Computed values

With r²SCAN, we obtain for WFe2Ni5 [I4/mmm] a K0 of 223 GPa. Calculations on Cd2Hg2Te3S [P1] with HSE yield a length of lattice vector a of 6.398 Å, a cell length b of 6.404 Å, a unit-cell parameter c of 7.825 Å, a ρ of 6.601 g/cm³, a mean NN distance of 2.678 Å and a shortest Te–neighbor distance in the first coordination shell of 2.813 Å. With r²SCAN, we obtain for CoAu7Si2 [I4/mmm] a V/N of 17 Å^3/atom. Experiment gives unstrained InTe (Fm-3m) a volume of 29.22 Å³/atom (diffraction). With GGA-PBEsol, we obtain for tetragonal InTe (+1.6% strain applied along the [001] axis) a V/N of 31 Å^3/atom. With r²SCAN, we obtain for V6RuCo [Pm-3] (uniaxially strained by +1% along [001], zero transverse strain) a N(E) within ~0.2 eV of EF of 0.778 states/eV per atom, an E_strain of 1.587 meV per atom and a uniaxial stress (+ tensile, − compressive) of 4.125 GPa. Calculations on Ta4VMn5 [P4/mmm] with GGA-PBEsol yield a N(E) within ~0.2 eV of EF of 0.307 states/eV per atom. Calculations on Ti6NiAl [Pm-3] ((001) plane strained biaxially by -1%) with HSE yield a V/N of 16 Å^3/atom. Calculations on ZrRuCo4 [F-43m] (-1% biaxial strain in the (001) plane) with r²SCAN yield a N(E) within ~0.2 eV of EF of 0.952 states/eV per atom, an electron spin polarization in an energy window around EF of -51.20 % and a largest atomic spin magnetic moment of 1.723 μ_B. With SCAN, we obtain for Sc2Co3Si [P6_3/mmc] a N(E) within ~0.4 eV of EF of 0.906 states/eV per atom. Calculations on CsBe4As3 [P4/mmm] (-3% uniaxial strain along [001]) with mBEEF yield a calculated minimum vertical band gap of 0.899 eV. Calculations on fluorite-type SiO2 [Fm-3m] with r²SCAN yield an energy per atom referenced to the C2/m structure of 1148 meV per atom. With SCAN+rVV10, we obtain for C56H62Sn2 [P-1] a direction-averaged hole mass mh (harmonic mean) of 0.817 m_e.